First-principles data

Al5AsSbP3 (space group Pm)
functional: mBJ
me*: 0.33 m_e

Heusler Co2SnTi, (1 1 0) face, 6.4 Å thick
functional: PBEsol
γ_surf: 1.82 J m-2

O4SiZn2 phase II, V_Si^× defect, supercell size: 28 atoms
functional: HSE03
remark: doubtful
calculated largest eigenvalue gap in the neighborhood of the Fermi level: 2.387 eV
experimental value: undoped O4SiZn2 (willemite, R-3): band gap 5.4 eV

NaCl-type ErP, (0 0 1) face, 5.6 Å thick
functional: PBEsol
remark: not the ground state
γ_surf: 0.75 J m-2

rhombohedral CuSe2Zn (space group R3m, #160)
functional: PBE
density of states within about 0.4 eV of the Fermi energy: 0.479 states/eV per atom

Rh3Te4 (space group C2/m), (001) surface, 17.8 Å film
functional: PW91
density of states within about 0.2 eV of the Fermi energy: 0.689 states/eV per atom

tetragonal HfO2, (1 0 0) face, 10.8 Å thick
functional: PBE
ionisation energy: 5.83 eV

monoclinic LiNbO3 (space group C2/c, #15), (0 0 1) face, 19.6 Å thick
functional: LDA
ionisation energy: 6.21 eV

trigonal MoSe5Te3W3 (space group P3m1, #156)
functional: rev-vdW-DF2
a-axis lattice constant: 3.388 Å
unit-cell parameter c: 26.91 Å

hexagonal Ge3La3Sc (space group P-6m2, #187)
functional: PET-OMAD-S (machine-learned potential)
remark: doubtful: it relaxed to a cell whose proportions differ from the given one's by over 8%
elastic stiffness constant C44: 32.59 GPa
ν (Hill average): 0.319
polycrystalline P-wave velocity: 3.784 km/s
vt (polycrystal): 1.951 km/s
ΘD (elastic): 216.9 K

monoclinic AlInO3 (space group Cc, #9)
functional: PBE
smallest interatomic separation: 1.762 Å

monoclinic MoSSe3W (space group Cm, #8)
functional: HSE06@PBE
calculated smallest valence-to-conduction band gap at the same k-point: 1.830 eV

orthorhombic CoFeNi2 (space group Pmmm, #47), (1 1 0) face, 8.0 Å thick
functional: PBEsol
electron work function: 5.12 eV

zircon-type YAsO4 (space group I41/amd), (110) surface, 7.5 Å film
functional: r2SCAN
ionisation energy: 7.89 eV

Sn3Ge2Si (space group P3m1), As substituting for Si, 1 in 4
functional: PET-OMat-S (machine-learned potential)
ΔE_sub: -0.20 eV

monoclinic Ge2Si2TaTi (space group C2, #5), (1 0 0) face, 4.3 Å thick
functional: r2SCAN
electron work function: 4.41 eV

hexagonal NbS4Ti (space group P-6m2, #187), V_S^× defect (next to 3 Ti), supercell size: 24 atoms
functional: GFN1-xTB (tight binding)
remark: doubtful: it relaxed to a cell whose proportions differ from the given one's by over 8%
density of states within about 0.4 eV of the Fermi energy: 1.021 states/eV per atom

monoclinic IrSi2Ti (space group P21/m, #11), Ir_Si^× defect (6-fold site), supercell size: 32 atoms
functional: r2SCAN
avg. 1NN radial relaxation around the defect (+ outward, − inward): 0.183 Å
maximum change in position of a host atom: 0.598 Å

CoMg2Zn2O5 (space group Imm2)
functional: rigid-ion Morse (force field)
mean atomic volume: 9.3 Å³ per atom

ZrP2 (space group Pnma), (010) surface, 7.0 Å film
functional: LDA
electron work function: 4.80 eV

YBi2O4Cl (space group P4/mmm)
functional: r2SCAN
calculated largest eigenvalue gap in the neighborhood of the Fermi level: 1.838 eV
calculated energy of the lowest unoccupied state relative to the highest occupied state: 1.838 eV
experimental value: band gap 2.5 eV (powder, diffuse reflectance)

GeTe, (11-20) film, about 8 Å thick, with Sn for the outermost Ge
functional: PBE
ionisation energy: 4.04 eV

monoclinic HfO14SnTi2Y4 (space group C2/m, #12)
functional: r2SCAN
average distance from Ti to its 6 nearest neighbors: 1.963 Å
average distance from Hf to its 6 nearest neighbors: 2.058 Å

monoclinic As2S3Sb2Te3 (space group C2/m, #12), (0 1 0) face, 8.0 Å thick
functional: PBE
ionisation energy: 5.07 eV

hexagonal MoS2Se2W (space group P-6m2, #187), Sb_Se defect, 1 out of 8
functional: r2SCAN+D3(BJ)
ΔE_sub: 2.38 eV

monoclinic Li2O5Si2 (space group P2, #3), vanadium-for-silicon substitution, 1 out of 8
functional: PBE
cell spin magnetic moment: 1 Bohr magnetons
maximum local spin moment: 0.925 Bohr magnetons

zinc-blende MgSe (space group F-43m, #216), (1 1 0) face, 6.3 Å thick
functional: PBE+D3(BJ)+SOC
ionisation energy: 5.90 eV

BiSbSeTe2 (space group R3m), As substituting for Se, 1 in 7
functional: PBE+D3
ΔE_sub: 1.19 eV

orthorhombic ordered Ge0.25Si0.75O2 (space group Cmmm, #65), N_O defect (site 1 of 3), 1 out of 16
functional: rVV10
remark: doubtful: it includes the strain energy of another functional's geometry
ΔE_sub: 4.53 eV

InGaSe2 (space group P-3m1), sheet, 2 layers
functional: r2SCAN+D3(BJ)
mean NN distance: 2.555 Å
thickness excluding van der Waals radii: 13.34 Å
mean interlayer distance: 8.384 Å

rhombohedral ordered In1.5Ga0.5O3 (space group R3, #146), Sn_In defect (site 3 of 3), 1 out of 12
functional: PBE
a-axis lattice constant: 5.469 Å
unit-cell parameter c: 14.48 Å
mean dopant–neighbour distance over the 6 closest atoms: 2.141 Å
volume change per atom: 0.727 %

GaSb, V_Sb^× defect, Sb-rich limit, 32-atom supercell
functional: PBEsol+D3(BJ)
remark: doubtful: it includes the strain energy of another functional's geometry
defect formation enthalpy ΔHf: 3.23 eV